DFT results

Heusler InMnNi2; r²SCAN; atomic volume: 13.7 Å^3/atom [measured: volume = 14.01 Å³/atom (diffraction)]